DFT results

Within SevenNet-l3i5 (machine-learned potential), RuSn₂ [P4₂/mnm] is found to have a volume of 24.1 Å³ per atom. Measurements on RuSn2 (I4/mcm) find a volume of 19.37 Å³/atom (diffraction).
TiSn₃S₈ [R3̄m] was studied in SevenNet-l3i5 (machine-learned potential), where its volume equals 23.5 Å³ per atom.